Computed values

When NaCl-type BaS is calculated with r2SCANh, the calculated minimum direct band gap is 3.28 eV. In experiments on it, the smallest direct gap is 3.94 eV (NaCl type, single crystal, 2 K, direct gap at X point).

When Cu4KAsS4 (P21, No. 4) (on the r2SCAN structure) is calculated with r2SCAN0, the calculated minimum direct band gap is 3.13 eV.

We ran PBE0 on filled skutterudite Fe4LaSb12 (remark: in its own antiferromagnetic order) and found that its net magnetic moment μ is 0.0 μ_B/atom.

When trirutile Ta2CoO6 is calculated with r2SCAN+U, the Co spin moment is 2.63 Bohr magnetons.

When monoclinic ZrO2 is calculated with vdW-DF-cx, Reuss's bound, as under hydrostatic pressure, the K0 is 140 GPa. In experiments on it, the bulk modulus is 159 GPa (powder, 298 K, synchrotron X-ray diffraction under hydrostatic pressure).

When CsCl-type TlBr (Pm-3m) (on the r2SCAN+rVV10 structure) is calculated with TASK, the calculated VBM–CBM gap is 3.5 eV. Experimentally, it has a band gap of 2.68 eV (cubic, 298 K).

When matlockite-type LaOCl is calculated with HSE06+D3, the calculated VBM–CBM gap is 5.6 eV.

We ran PBE+D3 on VOCl (Pmmn, No. 59) and found that its formation enthalpy is -1.8 eV atom⁻¹. In experiments on it, the formation enthalpy is -600 kJ/mol (298.15 K).

We ran r2SCANh on mullite-type Mn2BiO5 and found that its cell volume per atom is 12 Å³/atom. In the lab, it shows a volume of 11.59 Å³/atom (diffraction).

We ran vdW-DF2 on In2Eu3P4 (Pnnm, No. 58) and found that its Eu spin moment is 6.78 Bohr magnetons.

When C15 Rh2Lu is calculated with OFR2, the formation enthalpy is -0.7 eV atom⁻¹.

When pyrite-type ZnS2 is calculated with LAK, the formation enthalpy is -0.5 eV atom⁻¹.

We ran DFT-HSE06 on LiLuF4 (I41/a) and found that its K0 is 88 GPa. In experiments on it, the bulk modulus is 85 GPa (scheelite, 298 K, Birch-Murnaghan fit, synchrotron powder XRD).

We ran revPBE on berthierite (FeSb2S4) (remark: it relaxed far from the starting structure) and found that its formation enthalpy is -0.2 eV atom⁻¹. Experimentally, it has a formation enthalpy of -256.2 kJ/mol (298.15 K, critical compilation of equilibrium and calorimetric data).

When B33 HfPt (Cmcm) is calculated with optB88-vdW, the cell volume per atom is 19 Å³/atom. When HfPt (Pm-3m) is measured, the volume is 16.85 Å³/atom (diffraction).

When Bi2ZnB2O7 (Pba2) is calculated with HSE06+D3, the clamped-ion dielectric permittivity ε(∞) is 4.07.

When β-K2SO4-type Ba2SiO4 is calculated with DFT-HSE06, the calculated minimum direct band gap is 6.43 eV.

When AlH3 (R-3c, No. 167) is calculated with PBE+D3, the formation enthalpy is 0.0 eV atom⁻¹. Experiment gives it a formation enthalpy of -12 kJ/mol (298 K, calorimetry).

We ran DFT-r2SCAN on InSb2Se4Br (C2/m, No. 12) and found that its binding energy per atom relative to free atoms is 2.87 eV atom⁻¹.

When Au3Ho (Pmmn, No. 59) is calculated with rVV10, the formation enthalpy is -0.7 eV atom⁻¹.

When β-brass (ZnCu) is calculated with AM05, the K0 is 136 GPa. Experiment gives it a bulk modulus of 116.1 GPa (298 K, adiabatic, from single-crystal elastic constants, ultrasonic).

We ran revPBE+D3 on MgCu2-type Mo2Hf and found that its cell volume per atom is 17 Å³/atom. In experiments on it, the volume is 17.90 Å³/atom (diffraction).

When B2 AlRh (Pm-3m, No. 221) (on the r2SCAN structure) is calculated with RPA, the formation enthalpy is -1.1 eV atom⁻¹. As measured, it has a formation enthalpy of -212.7 kJ/mol, or -1.102 eV/atom (powder, direct synthesis calorimetry).

When alpha-SnO is calculated with r2SCAN+rVV10, corrected for spin-orbit coupling, the formation enthalpy is -1.4 eV atom⁻¹. Experiment gives SnO (P4/nmm) a formation enthalpy of -285.8 kJ/mol (298 K, Barin thermochemical tables).